First-principles data

Task: estimate the PBE result for orthorhombic Hf₂CSi in #59.
Answer: DOS within ~0.2 eV of EF 0.266 states/eV per atom

Q: What does r2SCAN+D3(BJ) give for SnSSe in P21/m?
A: The calculated band-gap energy is 0.9 eV.
Experimentally, SnSSe (alloy, P-3m1) has a band gap of 1.59 eV (nanostructure, diffuse reflectance).

Q: What does PBEsol give for zinc-blende aluminium phosphide (+3% biaxial strain in the (111) plane)?
A: The static dielectric constant ε0 is 11.
Experimentally, unstrained AlP (F-43m) has a static permittivity of 9.8 (300 K).

Task: estimate the PBE result for Al2O3 in R3m (remark: without LO-TO splitting).
Answer: top zone-centre optical mode 821 cm⁻¹
Experiment gives Al2O3 (corundum, R-3c) a highest zone-centre phonon of 751 cm⁻¹ (ceramic, Raman backscattering).

Q: What does PBE give for orthorhombic MoCrO₄ in #35?
A: The net magnetic moment μ is 0.0 μ_B/atom.

Task: estimate the PBE result for triclinic Bi₃AsO₇ in #2.
Answer: electron effective mass 0.95 mₑ

Q: What does PBEsol give for zinc-blende ZnS in F-43m (+1.5% biaxial strain in the (110) plane, other dimensions held) (remark: without LO-TO splitting)?
A: The top zone-centre optical mode is 268 cm⁻¹.
Experimentally, unstrained ZnS (F-43m) has a highest zone-centre phonon of 276.9 cm⁻¹ (inelastic neutron scattering at room temperature).

Q: What does EAM (force field) give for hcp gold (+1.8% shear strain between [1-100] and [0001])?
A: The strain-induced change in total energy is 0.388 meV per atom and the shear stress τ is 0.349 GPa.

Q: What does PBE give for Ag in Im-3m?
A: The DOS within ~0.2 eV of EF is 0.289 states/eV per atom, the ⟨vF⟩ is 13.62 10⁵ m/s, the elastic stiffness c11 is 83.95 GPa, the elastic stiffness c12 is 92.80 GPa and the elastic stiffness c44 is 52.85 GPa.

Task: estimate the PBEsol result for hexagonal InAlS₃ in #194.
Answer: electron effective mass 0.15 mₑ

Task: estimate the PET-OMat-S (machine-learned potential) result for monoclinic Ta₂NbC₃ in #12 (C2/m order).
Answer: VRH shear modulus G 173.5 GPa, modulus of elasticity (Hill average) 437.8 GPa, maximum phonon frequency at Γ (simulation cell) 654.3 cm⁻¹, total energy with respect to the Immm-ordered phase -0.650 meV per atom, Hill-averaged Poisson ratio 0.261 and speed of sound (longitudinal, polycrystalline) 6.685 km/s

Task: estimate the PET-MAD-S 1.6 (machine-learned potential) result for hexagonal ordered NaMg₀.₅Zn₀.₅ in #194.
Answer: compression modulus 20 GPa

Q: What does PBEsol give for rhombohedral antimony (+2% uniaxial strain along [11-20])?
A: The lowest optical-branch frequency at the BZ center (negative for an imaginary mode) is 72.58 cm⁻¹.

Q: What does r2SCAN give for trigonal ordered AlSb₀.₂₅As₀.₇₅ in #156?
A: The calculated lowest direct bandgap is 1.030 eV.

Q: What does PBE give for 2H-silver indium oxide in #194 (-3% biaxial strain in the (0001) plane)?
A: The strain along the (0001) plane normal is 1.610 %.

Q: What does RPBE give for Pb2TiMnO6 in P4/mmm?
A: The net magnetic moment μ is 0.3 μ_B/atom.

Q: What does MACE-MPA-0 (machine-learned potential) give for monoclinic Au₂Cu₃NiSn₂ in #6?
A: The VRH shear modulus G is 23.89 GPa and the modulus of elasticity (Hill average) is 66.76 GPa.

Q: What does PBE+D3 give for a 2D sheet of ordered Mg₀.₅Cd₀.₅Br₂?
A: The conduction band minimum below the vacuum level is 3.5 eV.

Q: What does PBEsol give for cubic PtCu₂ in #225 (on the lattice of PtAl2)?
A: The calculated band-gap energy is 0.0 eV.

Q: What does EAM (force field) give for CoCu2Al3 in P4/mmm (remark: doubtful: it relaxed to a cell whose proportions differ from the given one's by over 8%)?
A: The mean atomic volume is 14 Å3/atom.

Q: What does rev-vdW-DF2 give for cubic Rb₂WBr₆ in #225?
A: The DOS within ~0.2 eV of EF is 1.102 states/eV per atom.

Task: estimate the PBE result for orthorhombic ordered Ge₀.₅SiSn₀.₅C in #44.
Answer: formation energy 0.2 eV atom⁻¹

Q: What does Tersoff (force field) give for tetragonal ordered Ge₀.₁Si₀.₉ in #119?
A: The mean atomic volume is 20 Å3/atom.

Task: estimate the RPBE result for monoclinic PtPd₄CoSi₃ in #6.
Answer: DOS within ~0.2 eV of EF 0.436 states/eV per atom, spin polarisation near the Fermi level -52.12 % and largest on-site spin moment 1.229 Bohr magnetons

Task: estimate the PBE+D3(BJ) result for rhombohedral ordered Cd₀.₅Zn₀.₅Se in #160 (+4.5% biaxial strain in the (0001) plane, other dimensions held) (remark: doubtful: it includes the strain energy of another functional's geometry).
Answer: strain-induced change in total energy 31.42 meV per atom

Task: estimate the SCAN result for cubic zirconium oxysulfide (ZrOS) in #216.
Answer: electron effective mass 0.53 mₑ

Task: estimate the PBEsol result for monoclinic YGa₂AlN₄ in #6.
Answer: formation energy -1.0 eV atom⁻¹

Q: What does PBE give for rhombohedral Lu₂Pt₈GaSb in #160?
A: The DOS within ~0.4 eV of EF is 0.439 states/eV per atom.

Q: What does r2SCAN give for Cu2GaAlTe4 in I-4?
A: The calculated band-gap energy is 1.0 eV.
In the lab, Cu2GaAlTe4 (alloy, I-42d) shows a band gap of 1.45 eV (nanostructure).

Task: estimate the LDA result for monoclinic Ga₄ISe₂S in #8 (remark: doubtful: it relaxed to a cell whose proportions differ from the given one's by over 8%).
Answer: formation energy -0.4 eV atom⁻¹

Q: What does GW (G₀W₀@PBE) give for monoclinic CdSn₃O₄ in #8?
A: The calculated lowest direct bandgap is 1.263 eV.

Task: estimate the PBE+D3(BJ) result for NbTi2MoS8 in P-6m2 (on the lattice of NbW2MoS8).
Answer: DOS within ~0.4 eV of EF 0.384 states/eV per atom